First-principles data

When a random solid solution of NbTaFeP (50% Nb) (Pnma, No. 62) is calculated with r2SCAN, the formation energy from the elements is -0.8 eV per atom.
We ran r2SCAN on a random solid solution of IrAl0.733Y0.267 (Pm-3m, No. 221) and found that its formation energy from the elements is -0.9 eV per atom.
When sodium orthoplumbate (P-1, No. 2) is calculated with r2SCAN, the formation energy from the elements is -1.4 eV per atom.
When a random solid solution of WFeB (I4/mcm, No. 140) is calculated with r2SCAN (remark: The cell didn't keep the structure that is given, since the atoms of one kind of site moved 0.18 Å together, so its values are those of a distorted form), the formation energy from the elements is -0.1 eV per atom.
We ran r2SCAN on NpAsS (P2_1/m, No. 11) and found that its formation energy from the elements is -1.6 eV per atom.
When silicon diselenide (P2_1/c, No. 14) is calculated with r2SCAN+rVV10, the formation energy from the elements is -0.5 eV per atom. In experiments on SiSe2 (Ibam), the formation enthalpy is -180 kJ/mol (298 K, thermochemical tables).
We ran r2SCAN on Ba3Si6O12N2 (P-3, No. 147) and found that its formation energy from the elements is -2.9 eV per atom.
When a random solid solution of Y2MoMnO7 (Fd-3m, No. 227) is calculated with r2SCAN+U, the formation energy from the elements is -2.9 eV per atom.
We ran r2SCAN on a random solid solution of Zr0.233Ta0.767C (Fm-3m, No. 225) and found that its formation energy from the elements is -0.8 eV per atom.
We ran r2SCAN on a random solid solution of Zr0.625Sn0.375O2 (Pbcn, No. 60) and found that its formation energy from the elements is -3.0 eV per atom.
We ran r2SCAN on langasite-type Sr3Al3NbSi2O14 and found that its formation energy from the elements is -3.3 eV per atom.
We ran r2SCAN on a random solid solution of Al0.733Rh0.267P (F-43m, No. 216) and found that its formation energy from the elements is -0.5 eV per atom.
We ran r2SCAN+rVV10 on ThH2I2 (R-3m, No. 166) and found that its formation energy from the elements is -1.1 eV per atom.
When a random solid solution of ScV0.75As0.25O4 (I4_1/amd, No. 141) is calculated with r2SCAN, the formation energy from the elements is -3.0 eV per atom.
When PbMgGe2Cl8 (P-1, No. 2) is calculated with r2SCAN+rVV10, the formation energy from the elements is -1.3 eV per atom.
When Bi6VO12 (R-3) is calculated with r2SCAN, the formation energy from the elements is -1.4 eV per atom.
When barium antimonate (P-31m, No. 162) is calculated with r2SCAN, the formation energy from the elements is -2.1 eV per atom.
When Sr2Mn3As2O2 (I4/mmm, No. 139) is calculated with r2SCAN, the formation energy from the elements is -1.7 eV per atom.
When a random solid solution of CaV0.875Ti0.125O3 (Pnma, No. 62) is calculated with r2SCAN+U, the formation energy from the elements is -3.0 eV per atom.
When a random alloy of Y0.208La1.792O3 (Ia-3) is calculated with r2SCAN, the formation energy from the elements is -3.7 eV per atom.
When BaSe2 (I41/amd) is calculated with r2SCAN+rVV10, the formation energy from the elements is -1.6 eV per atom.
When a random alloy of Gd2Si0.625Ge0.375O5 (P21/c) is calculated with r2SCAN, the formation energy from the elements is -3.4 eV per atom.
We ran r2SCAN on a random solid solution of CaAuZn (Imma, No. 74) and found that its formation energy from the elements is -0.6 eV per atom.
When U3TaC4 (P2/c) is calculated with r2SCAN, the formation energy from the elements is -0.4 eV per atom.
When brannerite-type magnesium metavanadate is calculated with r2SCAN, the formation energy from the elements is -2.7 eV per atom. Experiment gives MgV2O6 (C2/m) a formation enthalpy of -526.19 kcal/mol (298 K).
We ran r2SCAN+U on FeMoO4 (P2/c) and found that its formation energy from the elements is -1.9 eV per atom. Experiment gives FeMoO4 (phase not stated) a formation enthalpy of -257 kcal/mol (298 K).
When Ba2LaTi3O9 (Cmmm, No. 65) is calculated with r2SCAN+U, the formation energy from the elements is -3.5 eV per atom.
When 1T-silicon ditelluride is calculated with r2SCAN+rVV10, the formation energy from the elements is 0.0 eV per atom.
We ran r2SCAN on a random alloy of Zn0.375Mg0.625Al2O4 (Fd-3m) and found that its formation energy from the elements is -3.1 eV per atom.
We ran r2SCAN on a random solid solution of Al0.75Zr0.25B2 (P6/mmm, No. 191) and found that its formation energy from the elements is -0.2 eV per atom.
When ordered Mg0.75Zn0.25Se (P-43m, No. 215) is calculated with r2SCAN+rVV10, the formation energy from the elements is -1.3 eV per atom.
When AgRuF7 (P2_1/c, No. 14) is calculated with r2SCAN+rVV10, the formation energy from the elements is -1.8 eV per atom.